Task: estimate the GFN1-xTB (tight binding) result for ordered AlP0.5As0.5 (space group P3m1, No. 156).
Answer: volume per atom 21.5 Å³ per atom

Q: What does PBEsol give for LaVO3 (space group Pm-3m, No. 221)?
A: The volume per atom is 11.3 Å³ per atom.
Experimentally, LaVO3 (Pm-3m) has a volume of 11.96 Å³/atom (diffraction).

Task: estimate the PBE result for cerussite (PbCO3).
Answer: volume per atom 14.1 Å³ per atom
Experiment gives it a volume of 13.50 Å³/atom (diffraction).

Q: What does PBE give for CdHgSTe (space group P4/mmm, No. 123)?
A: The volume per atom is 25.3 Å³ per atom.

Task: estimate the PBEsol result for NaZnHBr2 (space group Pmmm, No. 47).
Answer: volume per atom 19.4 Å³ per atom

Q: What does PBEsol give for ordered CdS0.6Se0.4 (space group R3m, No. 160) (-1% biaxial strain in the (0001) plane)?
A: The volume per atom is 25.7 Å³ per atom.

Q: What does PBEsol give for rock-salt GeS (space group Fm-3m)?
A: The volume per atom is 19.0 Å³ per atom.
As measured, GeS (Pnma) has a volume of 20.54 Å³/atom (diffraction).

Task: estimate the GFN1-xTB (tight binding) result for 2H-Si0.5Ge0.5.
Answer: volume per atom 23.2 Å³ per atom

Q: What does PET-OMat-S+D3(BJ) (machine-learned potential) give for Zn3In2S6 (space group P3m1)?
A: The volume per atom is 21.4 Å³ per atom.
As measured, it has a volume of 22.29 Å³/atom (diffraction).

Task: estimate the LAK result for zinc-blende AlAs (space group F-43m).
Answer: volume per atom 23.5 Å³ per atom
Experiment gives it a volume of 22.67 Å³/atom (diffraction).

Q: What does GFN1-xTB (tight binding) give for karrooite (MgTi2O5) (space group Cmcm, No. 63) (at 6 GPa)?
A: The volume per atom is 9.5 Å³ per atom.
Experimentally, MgTi2O5 (Cmcm) at ambient pressure has a volume of 11.37 Å³/atom (diffraction).

Q: What does PBEsol give for Sn8SSe3Te4 (space group C2/m, No. 12)?
A: The volume per atom is 28.2 Å³ per atom.